First-principles data

| formula | space group | system | functional | remark | result | lab value |
|---|---|---|---|---|---|---|
| perovskite gadolinium scandium oxide | - | ε_[001] = -3%, uniaxial | r²SCAN | - | largest spin moment on one atom 6.911 μB; energy relative to the unstrained cell 7.748 meV/atom; uniaxial stress, positive in tension -6.408 GPa | - |
| silver nickel aluminum oxide AgNi2AlO4 | I-42m | +1.2% equibiaxial strain in (110) | r²SCAN+rVV10 | - | largest spin moment on one atom 1.624 μB; energy relative to the unstrained cell -43.95 meV/atom; mean in-plane stress, positive in tension -3.740 GPa | - |
| NiWO4 | P2/c | -1% biaxial strain in the (001) plane | TASK | not the ground state | largest spin moment on one atom 1.703 μB | NiWO4 (P2/c): ordered moment = 2.25 μB (for Ni, by neutron diffraction, on a single crystal) |
| Ba2CrSbO6 | Fm-3m | +1.5% equibiaxial strain in (111) | GGA-PBEsol | - | largest spin moment on one atom 2.506 μB; energy relative to the unstrained cell 5.946 meV/atom; mean in-plane stress, positive in tension 4.802 GPa | - |